Simulation summary

1. tetragonal FeS (ferrous sulfide) [I-4m2, tetragonal]: DFT-r2SCAN (remark: doubtful: it relaxed to a cell whose proportions differ from the given one's by over 8%) highest zone-centre vibration of the computed cell 326.3 cm⁻¹, largest spin moment on one atom 3.126 μB; vs expt.: FeS (P-62c): ordered moment = 3.21 μB (for Fe)
2. WSO6 [P4mm]: SevenNet-l3i5 (machine-learned potential) highest zone-centre vibration of the computed cell 1247 cm⁻¹
3. tetragonal Pb4SSe3 [I4/mmm, tetragonal]: PET-OMAD-S (machine-learned potential) highest zone-centre vibration of the computed cell 182.3 cm⁻¹, energy relative to the Pmm2 order 0.022 meV/atom
4. orthorhombic CaZn3O4 [Amm2, orthorhombic]: RPBE highest zone-centre vibration of the computed cell 520.9 cm⁻¹, energy relative to the I-42m order 36.26 meV/atom